tetragonal Na2O in P4_2/mnm | DFT (LDA) | V/N 15.6 A^3/atom [lab value: Na2O (Fm-3m): volume = 14.25 Å³/atom (diffraction)]
triclinic Ge2H7N3O2 in P-1 | SevenNet-l3i5+D3(BJ) (machine-learned potential) | V/N 10.4 A^3/atom
Hf4PtPd in P4/mmm, -0.75% biaxial strain in the (001) plane | DFT-PBEsol | V/N 18.7 A^3/atom
monoclinic Ge in C2/m | DFT-r2SCAN | V/N 24.5 A^3/atom [lab value: Ge (Fd-3m): volume = 22.64 Å³/atom (298 K, diffraction)]
monoclinic AuCl3 in P2_1/c, +1% isotropic strain within the (001) plane | rev-vdW-DF2 | V/N 26.1 A^3/atom [lab value: unstrained AuCl3 (P21/c): volume = 26.81 Å³/atom (diffraction)]
rhombohedral Pb2Cd5SeTe6 in R3m | MACE-MPA-0 (machine-learned potential) | V/N 29.9 A^3/atom
trigonal Co4Pd3Ni3 in P3m1, uniaxial strain ε = +2% along [11-20] | EAM (force field) | V/N 12.5 A^3/atom
monoclinic Bi2InS4I in C2/m | DFT-r2SCAN | V/N 27.7 A^3/atom
orthorhombic BaRu2Ga5 in Immm, +1% isotropic strain within the (001) plane | MACE-MPA-0 (machine-learned potential) | V/N 21.0 A^3/atom
SrCaSnGeSe4 in P2/m | DFT-HSE06 | V/N 27.2 A^3/atom
Ba2Mg4NiPt in Pm | MACE-MPA-0 (machine-learned potential) | V/N 26.9 A^3/atom
trigonal Rb2KNb3O9 in P3m1, at a pressure of 6 GPa | DFT-PBEsol | V/N 12.6 A^3/atom
orthorhombic V3C in Pnma | DFT-r2SCAN | V/N 10.9 A^3/atom
Al2TiO5 in Pnnm, at 5 GPa | rigid-ion Morse (force field) | V/N 11.3 A^3/atom
rhombohedral Ti2Zn3Rh3 in R-3m | PET-OMat-S (machine-learned potential) | V/N 14.5 A^3/atom
Ba2TiPbO6 in P4/mmm | DFT-PBEsol | V/N 14.1 A^3/atom
Pd5CuCd4 in P4/mmm, +4.5% uniaxial strain along [110] | DFT-PBEsol | V/N 16.1 A^3/atom
monoclinic PbCd2ZnSe4 in Cm, -0.8% isotropic strain within the (010) plane | DFT-HSE06 | V/N 29.0 A^3/atom
monoclinic Al7P6Sb in Cm, at a pressure of 1 GPa | GFN1-xTB (tight binding) | V/N 21.5 A^3/atom
monoclinic Ti3SnO8 in P2, uniaxial strain ε = -0.75% along [100] | DFT-r2SCAN | V/N 10.7 A^3/atom
monoclinic NiVO4 in P2/c, uniaxial strain ε = -2.25% along [010] | DFT-r2SCAN | V/N 9.2 A^3/atom
monoclinic SnGeSe2 in Pm, uniaxial strain ε = -1.5% along [010] | rev-vdW-DF2 | V/N 25.4 A^3/atom
tetragonal Sc3HfAg4 in I4/mmm, ordered I4/mmm structure with 50% unlike-atom pairs | DFT-PBEsol | V/N 19.3 A^3/atom
trigonal Sn2PtSe6 in P-3m1 | BEEF-vdW | V/N 27.7 A^3/atom
monoclinic Ag7In3 in C2/m | DFT-r2SCAN | V/N 18.7 A^3/atom
hexagonal URuGa in P-62m, uniaxial strain ε = +1.5% along [0001] | PET-OMat-S (machine-learned potential) | V/N 18.2 A^3/atom
Pt2Al3 in P-3m1 | PET-OMat-S (machine-learned potential) | V/N 16.3 A^3/atom
monoclinic AuNi3Sn3 in Cm | DFT-PBEsol | V/N 16.9 A^3/atom
tetragonal CoAg2Cu2 in I4/mmm | DFT-PBEsol | V/N 13.3 A^3/atom
trigonal Cs2CeI6 in P-3m1 | SG4 | V/N 45.6 A^3/atom
Rb2LiBiF6 in Fm-3m | PET-MAD-S 1.6+D3(BJ) (machine-learned potential) | V/N 15.9 A^3/atom
trigonal Sn4Zn2Se5Te in P3m1 | PET-OMat-S (machine-learned potential) | V/N 33.8 A^3/atom